{"formula": "Nb2W7", "sg": "P-3m1, no. 164", "xc": "PBEsol", "average volume per atom [Å³ per atom]": 16.0}
{"formula": "Li8TiSnO8", "sg": "Amm2, no. 38", "xc": "PBEsol", "average volume per atom [Å³ per atom]": 10.2}
{"formula": "Sc3Co2Zn", "sg": "P4/mmm, no. 123", "xc": "PBEsol", "average volume per atom [Å³ per atom]": 15.7}
{"formula": "delafossite YCuO2", "sg": "R-3m", "case": "+2.4% biaxial strain in the (10-10) plane", "xc": "PBEsol", "average volume per atom [Å³ per atom]": 15.5}
{"formula": "Lu3InC", "sg": "Pm-3m, no. 221", "case": "biaxially strained by -0.8% in the (110) plane", "xc": "BLYP", "average volume per atom [Å³ per atom]": 22.3}
{"formula": "MnFe5CoNi", "sg": "Immm, no. 71", "case": "biaxially strained by -3% in the (001) plane", "xc": "MEAM (force field)", "average volume per atom [Å³ per atom]": 11.6}
{"formula": "Cr2MoMnO8", "sg": "Cm", "xc": "PBEsol", "average volume per atom [Å³ per atom]": 11.3}
{"formula": "Ge8H26Al2N4", "sg": "P-1, no. 2", "xc": "rVV10", "average volume per atom [Å³ per atom]": 12.3}
{"formula": "MgCu7O8", "sg": "Cm, no. 8", "xc": "PBEsol", "average volume per atom [Å³ per atom]": 11.2}
{"formula": "RbAuC2", "sg": "P4_2/mmc, no. 131", "xc": "r2SCAN", "average volume per atom [Å³ per atom]": 26.7}
{"formula": "BaScO6I", "sg": "P312, no. 149", "xc": "SevenNet-0 (machine-learned potential)", "average volume per atom [Å³ per atom]": 16.3}
{"formula": "corundum-type Mg4Ta2O9", "sg": "P-3c1, no. 165", "experiment": "volume 10.82 Å³/atom (diffraction)", "xc": "PBEsol", "average volume per atom [Å³ per atom]": 10.8}